{"formula": "Al32O47", "sg": "C2", "xc": "DFT (r2SCAN)", "bulk modulus B0 [GPa]": 250}
{"formula": "ZrTiO4", "sg": "I41/amd", "experiment": "ZrTiO4 (columbite-type (alpha-PbO2), disordered cations, Pbcn): bulk modulus 144 GPa (ceramic, 300 K, high-pressure x-ray diffraction)", "xc": "r2SCAN+U", "bulk modulus B0 [GPa]": 204}
{"formula": "Be12BC5", "sg": "P4/nmm", "xc": "DFT (r2SCAN)", "bulk modulus B0 [GPa]": 196}
{"formula": "Li6Pr3Bi3Te4O24", "sg": "I4132", "xc": "DFT (r2SCAN)", "bulk modulus B0 [GPa]": 119}
{"formula": "CdS", "sg": "P63/mmc", "experiment": "CdS (wurtzite, P63mc): bulk modulus 62 GPa (298 K)", "xc": "r2SCAN+D4", "bulk modulus B0 [GPa]": 66}
{"formula": "WNiB", "sg": "Cmcm", "xc": "DFT-PBEsol", "bulk modulus B0 [GPa]": 310}
{"formula": "NaCu7Ti2Se8", "sg": "P-4m2", "xc": "DFT (r2SCAN)", "bulk modulus B0 [GPa]": 59}
{"formula": "Be4TeO7", "sg": "F-43m", "xc": "DFT (r2SCAN)", "bulk modulus B0 [GPa]": 201}
{"formula": "HfNb2CN2", "sg": "P-3m1", "xc": "DFT (r2SCAN)", "bulk modulus B0 [GPa]": 278}
{"formula": "TiAu4", "sg": "I4/m", "xc": "DFT (r2SCAN)", "bulk modulus B0 [GPa]": 158}
{"formula": "Eu3Ag2In9", "sg": "Immm", "xc": "DFT (r2SCAN)", "bulk modulus B0 [GPa]": 51}
{"formula": "Ag2Zn2Fe(PO4)3", "sg": "Cc", "xc": "r2SCAN+U", "bulk modulus B0 [GPa]": 132}
{"formula": "CuVF4", "sg": "P21/c", "xc": "DFT (r2SCAN)", "bulk modulus B0 [GPa]": 61}
{"formula": "CrMnSi4", "sg": "P6222", "xc": "DFT (r2SCAN)", "bulk modulus B0 [GPa]": 195}
{"formula": "Cu3Si", "sg": "Pm-3m", "xc": "DFT-PBEsol", "bulk modulus B0 [GPa]": 167}
{"formula": "Pd3B", "sg": "Pnma", "xc": "DFT (r2SCAN)", "bulk modulus B0 [GPa]": 192}
{"formula": "K2Ba6Cd7Sn9Ge30", "sg": "R3", "xc": "r2SCAN+rVV10", "bulk modulus B0 [GPa]": 51}
{"formula": "Sr4Ag2HgCd3V6O24", "sg": "P1", "xc": "DFT (r2SCAN)", "bulk modulus B0 [GPa]": 74}
{"formula": "Lu5RhAu9", "sg": "I4mm", "xc": "DFT (r2SCAN)", "bulk modulus B0 [GPa]": 122}
{"formula": "Cs2AgSbSe4", "sg": "P-1", "xc": "r2SCAN+rVV10", "bulk modulus B0 [GPa]": 17}
{"formula": "K3As6P", "sg": "P41", "xc": "r2SCAN+rVV10", "bulk modulus B0 [GPa]": 16}
{"formula": "SrFeP2O7", "sg": "P21/c", "xc": "r2SCAN+U", "bulk modulus B0 [GPa]": 70}
{"formula": "HfSnS3", "sg": "Cmc21", "xc": "r2SCAN+rVV10", "bulk modulus B0 [GPa]": 42}
{"formula": "Tc3O8", "sg": "Pmma", "xc": "DFT (r2SCAN)", "bulk modulus B0 [GPa]": 221}